{"compound": "ordered In0.5Ga0.5TaO4", "space_group": "Cm", "method": "DFT-PBEsol", "directionally averaged hole effective mass (harmonic mean) [mₑ]": 2.905}
{"compound": "Cu2TiSe2Te", "space_group": "Imm2", "system": "-3% biaxial strain parallel to (001)", "method": "SevenNet-0 (machine-learned potential)", "cell volume per atom [A^3/atom]": 23.5}
{"compound": "V2SSe3", "space_group": "Pmn21", "system": "-1.5% biaxial strain in the (001) plane", "method": "r2SCAN+rVV10", "lattice parameter a [angstrom]": 3.287, "unit-cell edge length b [angstrom]": 5.825, "unit-cell parameter c [angstrom]": 12.37, "volumetric mass density [g/cm^3]": 5.200, "average nearest-neighbor distance ⟨dNN⟩ [angstrom]": 2.398, "shortest Se nearest-neighbour distance [angstrom]": 2.452}
{"compound": "orthorhombic MgSiN2", "space_group": "Pna2_1", "system": "-0.8% strain applied along the [001] axis", "method": "TASK", "directionally averaged hole effective mass (harmonic mean) [mₑ]": 1.376}
{"compound": "CrSbF6", "space_group": "R-3", "system": "in the MoSbF6 lattice", "method": "GW (G0W0 from HSE06)", "calculated energy band gap [eV]": 6.07}
{"compound": "NbRh", "space_group": "Pmma", "method": "DFT-HSE06", "cell volume per atom [A^3/atom]": 15.4, "experimental value": "NbRh (P4/mmm): volume = 15.38 Å³/atom (diffraction)"}
{"compound": "Ba2NiAg3Si2", "space_group": "P3m1", "method": "DFT-PBEsol", "lowest zone-centre optic mode frequency (negative when imaginary) [cm^-1]": 39.50}
{"compound": "TiZr2S5Se", "space_group": "Cm", "method": "r2SCAN+D3(BJ)", "lattice parameter a [angstrom]": 13.27, "unit-cell edge length b [angstrom]": 3.612, "unit-cell parameter c [angstrom]": 8.559, "volumetric mass density [g/cm^3]": 3.936, "average nearest-neighbor distance ⟨dNN⟩ [angstrom]": 2.503, "conventional unit-cell parameter β [deg]": 105.1}
{"compound": "YCr2Si2", "space_group": "I4/mmm", "system": "+1% biaxial strain in the (001) plane", "method": "DFT-PBEsol", "average DOS within approximately ±0.2 eV of the Fermi level [states/eV per atom]": 0.455, "largest local magnetic moment (spin contribution) [Bohr magnetons]": 1.932, "strain-induced change in total energy [meV per atom]": 2.136, "average in-plane stress (tensile positive) [GPa]": 2.193}
{"compound": "MoCr2InB4", "space_group": "Pmmm", "method": "PET-OMat-S (machine-learned potential)", "remark": "without LO-TO splitting", "ω_max(Γ) [cm^-1]": 852}
{"compound": "Sr2PtPdPb4", "space_group": "Amm2", "method": "PET-MAD-S 1.6 (machine-learned potential)", "bulk elastic modulus [GPa]": 44}
{"compound": "orthorhombic SiS2", "system": "+2% axial strain along [001] at fixed cross-section", "method": "rev-vdW-DF2", "remark": "doubtful: it relaxed to a cell whose proportions differ from the given one's by over 8%", "strain-induced change in total energy [meV per atom]": 3.652, "axial stress under uniaxial loading (tensile positive) [GPa]": 2.612}
{"compound": "C24H56BiI9N4", "space_group": "P-1", "method": "DFT-PBEsol", "E_f [eV per atom]": -0.29}
{"compound": "IrRuO3", "space_group": "Pm-3m", "method": "revTPSS", "remark": "doubtful", "cell volume per atom [A^3/atom]": 11.3}
{"compound": "Ti3PtO", "space_group": "Pm-3m", "method": "DFT-HSE06", "calculated energy band gap [eV]": 0.00}
{"compound": "Ca2MgWO6", "space_group": "P21/c", "method": "DFT-HSE06", "calculated energy band gap [eV]": 4.80}
{"compound": "PdAgZnCd", "space_group": "F-43m", "method": "r2SCAN+SOC", "cell volume per atom [A^3/atom]": 16.3}
{"compound": "YCu2GeP", "space_group": "I4mm", "system": "in the YRu2GeP lattice", "method": "DFT-PBEsol", "remark": "doubtful", "average DOS within approximately ±0.2 eV of the Fermi level [states/eV per atom]": 0.397}
{"compound": "Li2CdGeS3Se", "space_group": "Cm", "method": "PET-OMat-S (machine-learned potential)", "remark": "without LO-TO splitting", "ω_max(Γ) [cm^-1]": 363}
{"compound": "Cs3Cl2Br", "space_group": "P-6m2", "system": "-0.8% strain applied along the [0001] axis", "method": "DFT-PBEsol", "lattice parameter a [angstrom]": 4.800, "unit-cell parameter c [angstrom]": 12.76, "volumetric mass density [g/cm^3]": 3.585, "average nearest-neighbor distance ⟨dNN⟩ [angstrom]": 3.474, "shortest Br nearest-neighbour distance [angstrom]": 3.558, "longest center-to-vertex distance in the Br coordination polyhedron [angstrom]": 3.558}
{"compound": "GaAl4B3As8", "space_group": "Cm", "method": "DFT-r2SCAN", "cell volume per atom [A^3/atom]": 19.3}
{"compound": "ReSTe", "space_group": "Cm", "method": "DFT-r2SCAN", "average DOS within approximately ±0.4 eV of the Fermi level [states/eV per atom]": 0.287}
{"compound": "VWAs2", "space_group": "Pmc21", "method": "DFT-PBEsol", "ΘD (elastic) [K]": 406.7}
{"compound": "Hf4ZrS6Se4", "space_group": "P3m1", "system": "at 0.5 GPa", "method": "rev-vdW-DF2", "calculated energy band gap [eV]": 0.42}
{"compound": "Ni4In3", "space_group": "I4/mmm", "method": "MACE-MPA-0 (machine-learned potential)", "remark": "doubtful: it relaxed to a cell whose proportions differ from the given one's by over 8%", "elastic tensor component C44 [GPa]": 29.56, "polycrystalline Poisson's ratio ν (Hill average)": 0.410}
{"compound": "GaIn5As3Sb3", "space_group": "Pmm2", "system": "+1.2% strain applied along the [100] axis", "method": "DFT (LDA)", "calculated energy band gap [eV]": 0.00}
{"compound": "Sr2SbTaO6", "space_group": "R-3", "system": "pressurized to 6 GPa", "method": "GW (G0W0 from PBEsol)", "calculated lowest direct band-gap energy E_dir [eV]": 2.144}
{"compound": "KGaSnS4", "space_group": "I-4", "method": "SevenNet-l3i5 (machine-learned potential)", "E_f [eV per atom]": -0.75}
{"compound": "CaNiO2", "space_group": "Pmmn", "system": "pressurized to 2 GPa", "method": "HSEsol", "magnetic moment per atom [μB per atom]": 0.50}
{"compound": "NaZnGa2", "space_group": "Cmcm", "method": "DFT-PBEsol", "E_f [eV per atom]": -0.10}
{"compound": "Pd5Li", "space_group": "Cmmm", "method": "PET-OMat-S (machine-learned potential)", "E_f [eV per atom]": -0.19}
{"compound": "Mg2HfTiIr2Zn2", "space_group": "P-4m2", "method": "DFT-r2SCAN", "E_f [eV per atom]": -0.52}